First-principles data

Y6Bi2TeSe3 (C2/m) by r²SCAN+rVV10 → V/N 27 Å³/atom
RbV2(PO4)3 (C2) by r²SCAN+U → V/N 13 Å³/atom
C12H16K2MgN12O16 (C2/m) by r²SCAN+rVV10 → V/N 9 Å³/atom
C7H8O9PbS (P-1) by r²SCAN+rVV10 → V/N 10 Å³/atom
VMoF6 (Fm-3m) by r²SCAN+U → V/N 16 Å³/atom
PbLuCuSeS2 (Cmcm) by r2SCAN → V/N 22 Å³/atom
MgPd6Au2 (P42/mnm) by r2SCAN → V/N 16 Å³/atom
Na2IrCuH6 (P-3m1) by r2SCAN → V/N 11 Å³/atom
Ba8IrO2 (C2/m) by r²SCAN+rVV10 → V/N 48 Å³/atom
Rh4ZnGa3 (Pmmm) by r2SCAN → V/N 13 Å³/atom
Fe6RhPd (Cmmm) by r2SCAN → V/N 13 Å³/atom
Sr6RhAg2 (P21/c) by r2SCAN → V/N 38 Å³/atom
SrAgAsO4 (Cmcm) by r2SCAN → V/N 15 Å³/atom
C14H20CoN18S2 (P-1) by r²SCAN+rVV10 → V/N 10 Å³/atom
Li2LaBiSe4 (P2/m) by r²SCAN+rVV10 → V/N 25 Å³/atom
Sr3Pd3Ga8 (Immm) by r2SCAN → V/N 20 Å³/atom
BaAlB4O8(OH)·H2O (C2/c) by r2SCAN → V/N 11 Å³/atom
KPu2Br5 (Immm) by r²SCAN+rVV10 → V/N 30 Å³/atom
C16H22N4NiO10S2 (P-1) by r²SCAN+rVV10 → V/N 9 Å³/atom
AgInBr5 (C2/c) by r²SCAN+rVV10 → V/N 30 Å³/atom
MgCoIrAl (F-43m) by r2SCAN → V/N 13 Å³/atom
Ba2Po3 (P-1) by r²SCAN+rVV10 → V/N 44 Å³/atom
Y8NiTe4Se3 (R-3m) by r²SCAN+rVV10 → V/N 26 Å³/atom
La2Ni12P5 (P21/m) by r2SCAN → V/N 13 Å³/atom
Co2RuAlC (P4/mmm) by r2SCAN → V/N 11 Å³/atom
Cs2SrH2F2 (I4/mmm) by r²SCAN+rVV10 → V/N 24 Å³/atom
K2AuNbSe4 (Fddd) by r²SCAN+rVV10 → V/N 29 Å³/atom
K3PoS2 (P-62m) by r²SCAN+rVV10 → V/N 36 Å³/atom
NiRhPt2 (I4/mmm) by r2SCAN → V/N 14 Å³/atom
Na3TlY2O6 (C2/m) by r2SCAN → V/N 14 Å³/atom
thorium hexaboride (Pm-3m) by r2SCAN → V/N 10 Å³/atom [experiment: volume = 9.80 Å³/atom (diffraction)]
Ta2Nb3C4 (C2/m) by r2SCAN → V/N 12 Å³/atom